HSE predicts that Zn4B6O12Se in I-43m has a calculated smallest direct band-gap energy Eg,dir of 6.25 eV and a calculated Eg^SOC of 6.19 eV. As measured, it has a band gap of 4.42 eV (optical). r²SCAN predicts that the (10-13) Zr6N surface in P-3m1, #164 has a work function of 3.86 eV. the study of doping limits (r2SCAN+rVV10, against HSE06's band edges) predicts that Cs2Ga2As2O in C2/m, #12 has an n-type doping limit below the CBM of -0.59 eV and a p-type doping limit relative to the valence band maximum of -0.17 eV. r2SCAN+rVV10 gives MgTi4Co5 in P4/mmm, #123 a V/N of 13.3 Å^3/atom.